First-principles data

CrN [P-6m2]; DFT-r2SCAN; mean atomic volume: 8.5 Å³ per atom [experiment: CrN (Fm-3m): volume 8.92 Å³/atom (diffraction)]
hexagonal LiBaBi [No. 194]; r²SCAN+rVV10 (remark: without LO-TO splitting); highest optical phonon frequency at Γ: 320 cm^-1
cubic Y$_{2}$Pd$_{2}$O$_{7}$ [No. 227], temperature: 600 K; DFT-r2SCAN; cutoff frequency for 50% of the phonon heat transport: 61 cm^-1; cutoff frequency for 90% of the phonon heat transport: 182 cm^-1
cubic MnPt$_{7}$ [No. 225]; DFT-r2SCAN; per-axis rms displacement of Mn atoms from equilibrium at 0 K: 0.043 Å; per-axis rms displacement of Pt atoms from equilibrium at 0 K: 0.029 Å